Simulation summary

We ran SevenNet-l3i5 (machine-learned potential) on In4Co in #139 and found that its lowest optical-branch frequency at the BZ center (negative for an imaginary mode) is 18.25 cm⁻¹. We ran DFT-r2SCAN on CsGdS2 in #194 and found that its lowest optical-branch frequency at the BZ center (negative for an imaginary mode) is 35.97 cm⁻¹. When aluminum orthoniobate (AlNbO4) in #15 is calculated with DFT-PBEsol, the lowest optical-branch frequency at the BZ center (negative for an imaginary mode) is 167.4 cm⁻¹, the average lattice thermal conductivity at 300 K is 6.696 W/m-K, the average lattice thermal conductivity of the isotopically pure crystal at 300 K is 6.698 W/m-K, the relative permittivity εr (electronic contribution, averaged over directions) is 5.671 and the zero-frequency electronic refractive index (directional average) is 2.381. As measured, AlNbO4 (C2/m) has a thermal conductivity of 2 W/(m K) (polycrystal, 90.6% dense, 298 K, laser flash with DSC heat capacity). We ran DFT-r2SCAN on t-zirconium(IV) oxide (+3% [100]/[001] shear strain) and found that its lowest optical-branch frequency at the BZ center (negative for an imaginary mode) is 106.2 cm⁻¹, its average lattice thermal conductivity at 300 K is 5.455 W/m-K, its κph(300 K) perpendicular to the c axis is 6.085 W/m-K, its c-axis κ_lat at 300 K is 4.196 W/m-K and its average lattice thermal conductivity of the isotopically pure crystal at 300 K is 5.474 W/m-K. As measured, unstrained ZrO2 (tetragonal (Y-TZP), P42/nmc) has a thermal conductivity of 3 W/(m K) (ceramic, yttria-stabilised). As measured, unstrained ZrO2 (tetragonal, P42/nmc) has a thermal conductivity of 2.5 W/(m K) (ceramic, 293 K, Y2O3-stabilised (Y-TZP)). When Ni3Al2Bi in #187 is calculated with DFT-PBEsol, the lowest optical-branch frequency at the BZ center (negative for an imaginary mode) is 113.4 cm⁻¹. We ran DFT-r2SCAN on Al5As2Sb3 in #166 (-3% equibiaxial strain in (11-20)) and found that its lowest optical-branch frequency at the BZ center (negative for an imaginary mode) is 48.01 cm⁻¹. When Mg3CdSe4 in #65 is calculated with DFT-r2SCAN, the lowest optical-branch frequency at the BZ center (negative for an imaginary mode) is 65.71 cm⁻¹, the average lattice thermal conductivity at 300 K is 2.842 W/m-K and the average lattice thermal conductivity of the isotopically pure crystal at 300 K is 2.872 W/m-K. We ran HSEsol on In2Mg in I4/mcm and found that its lowest optical-branch frequency at the BZ center (negative for an imaginary mode) is 21.44 cm⁻¹. When MgSc2O in #166 is calculated with HSE12s, the lowest optical-branch frequency at the BZ center (negative for an imaginary mode) is 139.5 cm⁻¹. We ran DFT-r2SCAN on LuBrI2 in #11 and found that its lowest optical-branch frequency at the BZ center (negative for an imaginary mode) is 23.31 cm⁻¹, its relative permittivity εr (electronic contribution, averaged over directions) is 3.814 and its zero-frequency electronic refractive index (directional average) is 1.953. When Zr3TiO in #221 is calculated with PBEsol+U, the lowest optical-branch frequency at the BZ center (negative for an imaginary mode) is 163.4 cm⁻¹. We ran DFT-PBEsol on TaWV4 in #65 and found that its lowest optical-branch frequency at the BZ center (negative for an imaginary mode) is 131.1 cm⁻¹.